DFT results

When TlScO3 (R-3) is calculated with HSE06, the cell volume per atom is 13 A^3/atom.

When BaLa₂₆HfAs₂₆ (Pm-3m) is calculated with r²SCAN+rVV10, the cell volume per atom is 26 A^3/atom.

We ran r2SCAN on apatite-type Ba₅V₃O₁₂F and found that its cell volume per atom is 18 A^3/atom.

We ran r²SCAN+rVV10 on In3GaGeTe4 (Pa-3) and found that its cell volume per atom is 32 A^3/atom.

We ran r2SCAN on Cu2CdO4 (I41/amd) and found that its cell volume per atom is 12 A^3/atom.

We ran HSE06 on SrSnSiO₅ (C2/c) and found that its cell volume per atom is 13 A^3/atom.

We ran r2SCAN on ScNiAs (Pnma) and found that its cell volume per atom is 15 A^3/atom.

We ran r2SCAN on Al₂Se₃ (Cc) and found that its cell volume per atom is 25 A^3/atom. In the lab, it shows a volume of 24.63 Å³/atom (diffraction).

We ran r2SCAN on CaCu₃Al₂Ta₂O₁₂ (Pn-3) and found that its cell volume per atom is 10 A^3/atom.

We ran r2SCAN on ScTiCu₂As₃ (R3m) and found that its cell volume per atom is 17 A^3/atom.

We ran r2SCAN on Ta₃Co₆Ga₂Al (Immm) and found that its cell volume per atom is 13 A^3/atom.

When Hf3Mo5Si4 (Pm) is calculated with r2SCAN, the cell volume per atom is 16 A^3/atom.

We ran r²SCAN+rVV10 on CsNbHg₆P₁₃ (P-3) and found that its cell volume per atom is 24 A^3/atom.

We ran HSE06 on LuZnGaO₄ (P2/m) and found that its cell volume per atom is 12 A^3/atom.

We ran HSE06+D3 on chalcopyrite In₀.₅Ga₀.₅P and found that its cell volume per atom is 22 A^3/atom.

When NbFeAs (F-43m) is calculated with r2SCAN, the cell volume per atom is 15 A^3/atom.

We ran r²SCAN+U on CuBe₃AlO₅ (P6₃mc) and found that its cell volume per atom is 8 A^3/atom.

When Ti₁₂Pt₂Au₄C₉ (R-3m) is calculated with r2SCAN, the cell volume per atom is 12 A^3/atom.

We ran r²SCAN+rVV10 on MgPtTe4 (P2/m) and found that its cell volume per atom is 27 A^3/atom.

When ordered Mg₀.₅Cd₀.₅InAsTe (Pmn2₁) is calculated with r2SCAN, the cell volume per atom is 31 A^3/atom.

We ran r²SCAN+U on Sr₂NiO₄ (I4/mmm) and found that its cell volume per atom is 13 A^3/atom.

When TlHf₉TaO₂₁ (P-1) is calculated with r2SCAN, the cell volume per atom is 12 A^3/atom.

When InCrO3 (Pnma) is calculated with r²SCAN+U, the cell volume per atom is 11 A^3/atom.

When Ca₂MoH₆ (Fm-3m) is calculated with r2SCAN, the cell volume per atom is 11 A^3/atom.